Compound & Symmetry & expt. & Method & Remark & Enthalpy of formation [eV/atom] \\
\hline
Ta$_2$Ti & #194 & - & DFT (PBEsol) & - & 0.16 \\
IrAl$_2$ & #63 & - & DFT (PBEsol) & - & -0.77 \\
strontium hafnate (SrHfO$_3$) & #63 & SrHfO3 (Pnma): formation enthalpy -1784 kJ/mol (298 K, Kubaschewski's thermochemical tables) & r2SCAN meta-GGA & - & -3.50 \\
L12 TaRh$_3$ & #221 & - & vdW-DF3-opt1 & doubtful: it includes the strain energy of another functional's geometry & -0.63 \\
Ba$_4$AuPSeS & #6 & - & DFT (PBEsol) & - & -1.40 \\
LaCoGe$_2$ & #63 & - & DFT (PBEsol) & - & -0.74 \\
Ag2CuAl2 & R-3m & - & MACE-MPA-0 (machine-learned potential) & - & -0.07 \\
PdNi$_2$Al$_3$ & #123 & - & HSE06 hybrid DFT & doubtful: it includes the strain energy of another functional's geometry & -0.82 \\
VW$_3$Rh$_8$ & #12 & - & DFT (PBEsol) & doubtful: it relaxed to a cell whose proportions differ from the given one's by over 8% & -0.20 \\
CsRbCaH$_4$ & #63 & - & WC & doubtful: it includes the strain energy of another functional's geometry & -0.36 \\
In2Al4P5As & P3m1 & - & DFT-LDA & - & -0.43 \\
Ca$_4$Mg$_2$CoRh$_3$ & #5 & - & MACE-MPA-0 (machine-learned potential) & - & -0.30 \\